monoclinic Ti3PbO7 [P21/m, monoclinic], +3% uniaxial deformation along [010]
functional: PBEsol
atomic volume: 12.1 Å^3/atom

orthorhombic Cu3Ni2 [Immm, orthorhombic]
functional: rev-vdW-DF2
N(E) within ~0.2 eV of EF: 0.979 states/eV per atom
spin polarisation of the electronic states near the Fermi level: -27.99 %
largest single-site spin moment (m_max): 0.151 Bohr magnetons

triclinic C12H4I4O2S4 [P-1, triclinic], under 1.5 GPa
functional: r²SCAN+D3(BJ)
atomic volume: 15.5 Å^3/atom
expt.: C12H4I4O2S4 (P-1) at ambient pressure: volume = 17.76 Å³/atom (300 K, diffraction)

hexagonal Nb3Se4 [P63/m, hexagonal]
functional: HSE06
E_f: -1.06 eV atom⁻¹

monoclinic Hf2WTaC4 [C2/m, monoclinic]
functional: HSE06
N(E) within ~0.2 eV of EF: 0.257 states/eV per atom

trigonal TiSc2N3 [P-3m1, trigonal], using the Sc2HfN3 cell parameters
functional: v2-sregTM
N(E) within ~0.2 eV of EF: 0.259 states/eV per atom

monoclinic SnCu2SiP4 [C2, monoclinic]
functional: r2SCAN
remark: doubtful: the average over energy may be far from the value at the Fermi level itself, and can even change the other way
N(E) within ~0.4 eV of EF: 0.433 states/eV per atom

tetragonal Mn2VSi [P4/mmm, tetragonal]
functional: vdW-DF2
net magnetic moment μ: 0.23 μB/atom

L12 GaFe3, +1% uniaxial deformation along [110]
functional: PBEsol
N(E) within ~0.2 eV of EF: 0.481 states/eV per atom
mean magnitude of the group velocity on the Fermi surface: 2.804 10⁵ m/s
spin polarisation of the electronic states near the Fermi level: -25.23 %
largest single-site spin moment (m_max): 2.391 Bohr magnetons
strain energy per atom: 0.432 meV per atom
uniaxial stress σ (positive in tension): 1.238 GPa
expt.: unstrained GaFe3 (Fm-3m): ordered moment = 2.18 μB (for Fe, 298 K, site D)

orthorhombic GaCu6Sb [Pmm2, orthorhombic], under 10 GPa
functional: SevenNet-0 (machine-learned potential)
atomic volume: 12.7 Å^3/atom

orthorhombic V4Ag3CuO12 [Immm, orthorhombic]
functional: CHGNet 0.3.0 (machine-learned potential)
atomic volume: 10.5 Å^3/atom

trigonal AlB7P6As2 [P3m1, trigonal]
functional: PBEsol
N(E) within ~0.4 eV of EF: 0.167 states/eV per atom